{"compound": "Cd7BeSeTe7", "space_group": "R3m", "method": "hybrid DFT (HSE06)", "calculated bandgap [eV]": 1.2}
{"compound": "Al1 Pt3", "space_group": "Pm-3m", "system": "+0.8% (110) biaxial strain", "method": "DFT-LDA", "calculated bandgap [eV]": 0.0}
{"compound": "anticotunnite Li2O", "system": "-1.5% (100) biaxial strain", "method": "AM05", "calculated bandgap [eV]": 6.0, "experiment": "unstrained Li2O (Fm-3m): band gap 8.0 eV (single crystal)"}
{"compound": "LaCu3O4", "space_group": "Pm-3n", "system": "at 8 GPa", "method": "HSEsol+SOC", "calculated bandgap [eV]": 0.0}
{"compound": "As1 Cl3", "space_group": "R-3", "system": "under 6 GPa pressure", "method": "vdW-DF", "calculated bandgap [eV]": 2.9}
{"compound": "Cd1 Pb1 Se3 Sn2 Te1", "space_group": "Pmm2", "method": "hybrid DFT (HSE06)", "calculated bandgap [eV]": 0.0}
{"compound": "Sc2O3", "space_group": "Pbca", "system": "+3.6% biaxial strain in the (100) plane", "method": "DD-r2SCANH", "calculated bandgap [eV]": 6.5, "experiment": "unstrained Sc2O3 (Ia-3): band gap 5.9 eV (single crystal)"}
{"compound": "Bi1 K1 Se2", "space_group": "P4/mbm", "method": "LAK", "calculated bandgap [eV]": 0.0, "experiment": "Bi1 K1 Se2 (R-3m): band gap 1.09 eV (powder, diffuse reflectance)"}
{"compound": "HfZr3STe7", "space_group": "P3m1", "system": "at 6 GPa", "method": "HSE06+D3(BJ)", "calculated bandgap [eV]": 0.0}
{"compound": "Y2WMoGe2C", "space_group": "Cm", "system": "+1.5% uniaxial strain along [001]", "method": "MGGAC", "calculated bandgap [eV]": 0.0}
{"compound": "Ge1 S1", "space_group": "Pmma", "method": "HSE06+D3(BJ)", "calculated bandgap [eV]": 0.7, "experiment": "Ge1 S1 (orthorhombic layered, Pnma): band gap 1.69 eV (80 K, optical absorption)"}
{"compound": "alpha-cristobalite GeO2", "space_group": "P41212", "system": "+1% uniaxial strain along [100]", "method": "DD-RSH-CAM", "calculated bandgap [eV]": 8.3, "experiment": "unstrained GeO2 (rutile, P42/mnm): band gap 4.68 eV (10 K, optical absorption)"}
{"compound": "BaNaBiTe3", "space_group": "P21/m", "method": "DFT (PBEsol)", "calculated bandgap [eV]": 0.3}
{"compound": "Ga1 O4 Ru1", "space_group": "P21/c", "method": "rMS-RPBEl", "calculated bandgap [eV]": 0.0}
{"compound": "C1 Co3 Cu1 La1", "space_group": "P6/mmm", "method": "DFT (PBEsol)", "calculated bandgap [eV]": 0.0}
{"compound": "Al3 Ni1", "space_group": "Pmmm", "system": "+1.6% (001) biaxial strain", "method": "WC", "calculated bandgap [eV]": 0.0, "experiment": "unstrained Al3 Ni1 (Pnma): band gap 0 eV (metallic, no gap)"}